Computed values

hybrid DFT (HSE06) predicts that ZnCd5S2SeTe3 (Cm) has a formation energy referenced to the Cm phases of Cd$_{6}$S$_{2}$SeTe$_{3}$ and Zn$_{6}$S$_{2}$SeTe$_{3}$ of 7.565 meV/atom.
DFT-PBEsol predicts that a neutral vacant scandium site (VSc) in SnCuCoSc (F$\bar{4}$3m) (32-atom cell, μ$_{i}$ = μ$_{i}$(pure element)) (remark: doubtful) has a formation enthalpy of 1.17 eV.
hybrid DFT (HSE06) predicts that SnHgAg$_{2}$Se$_{2}$Te$_{2}$ (Fmm2) has an average DOS within approximately ±0.4 eV of the Fermi level of 0.057 states/eV per atom.
r2SCAN+D3(BJ) predicts that WNb$_{2}$S$_{5}$Se (Cm) has an average DOS within approximately ±0.4 eV of the Fermi level of 0.574 states/eV per atom.
GAM gives nickel substituting for aluminum (NiAl) in Al$_{3}$FeZr$_{2}$ (P6$_{3}$/mmc) (1 of 18 replaced) (remark: not the ground state) an average DOS within approximately ±0.4 eV of the Fermi level of 0.948 states/eV per atom, a spin polarization P close to the Fermi level of -8.88 %, a total spin magnetic moment of the cell of 10.96 μ_B and a largest local magnetic moment (spin contribution) of 2.246 μ_B.
r2SCAN+SOC gives CoFeSi (P$\bar{6}$2m) an average DOS within approximately ±0.2 eV of the Fermi level of 0.421 states/eV per atom, a largest local magnetic moment (spin contribution) of 2.533 μ_B and a largest magnitude of the atomic orbital moment μ$_{L}$ of 0.057 μ_B.
optB88-vdW predicts that bromine substituting for selenium (BrSe) (next to 3 Ta) in TaZrSe$_{4}$ (P$\bar{3}$m1) (1 of 16 replaced) (remark: doubtful: it includes the strain energy of another functional's geometry) has a ΔE$_{sub}$ of -0.69 eV.
DFT-PBEsol gives a (001) slab of ruthenium diselenide (RuSe$_{2}$) (Pa$\bar{3}$) (d$_{slab}$ = 9.0 Å) a CBM depth below vacuum of 4.38 eV.
BEEF-vdW gives a neutral vacant selenium site (VSe) (site 1 of 4) in Pt$_{2}$SnS$_{2}$Se$_{4}$ (Cm) (36-atom cell, μ$_{i}$ = μ$_{i}$(pure element)) (remark: doubtful: it includes the strain energy of another functional's geometry) a formation enthalpy of 1.59 eV.
vdW-DF3-opt2 predicts that aluminum substituting for boron (AlB) in a sheet of boron monoselenide (BSe) (1 of 32 replaced) has an ionization potential (IP) of 5.85 eV.
DFT (r2SCAN) gives tetragonal Cs$_2$TaOCl$_5$ (I4mm) a lattice constant a of 7.106 Å and a cell length c of 10.85 Å.
As measured, CsNpCuS3 (Cmcm) has a = 3.964, b = 15.162, c = 10.203 Å (100 K, diffraction, on the paper's own axes). DFT-PBEsol predicts that CsNpCuS3 (Cmcm) has a lattice constant a of 3.924 Å, a unit cell dimension b of 15.11 Å, a cell length c of 10.07 Å, a calculated density of 5.892 g/cc, a mean nearest-neighbor separation of 2.545 Å and a mean nearest-neighbour (NN) distance of cesium for a coordination number of 13 of 3.709 Å.
DFT-PBEsol predicts that a (100)-oriented Cu$_{5}$Au surface (Cmmm) (d$_{slab}$ = 5.5 Å) has a specific surface energy of 1.71 J m-2.
BEEF-vdW gives calcium metagermanate wollastonite (P$\bar{1}$) a calculated largest gap near E$_{F}$ of 3.881 eV and a calculated HOMO-LUMO gap of 3.881 eV.
hybrid DFT (HSE06) predicts that the (10-10) surface of Sc4RhInGa2 (R-3m) (6.8 Å film) (remark: doubtful: it includes the strain energy of another functional's geometry) has a specific surface energy of 1.30 J m-2.
HISS predicts that the (100) surface of V2AgO6 (P-1) (13.8 Å film) (remark: doubtful) has an ionization potential (IP) of 8.47 eV.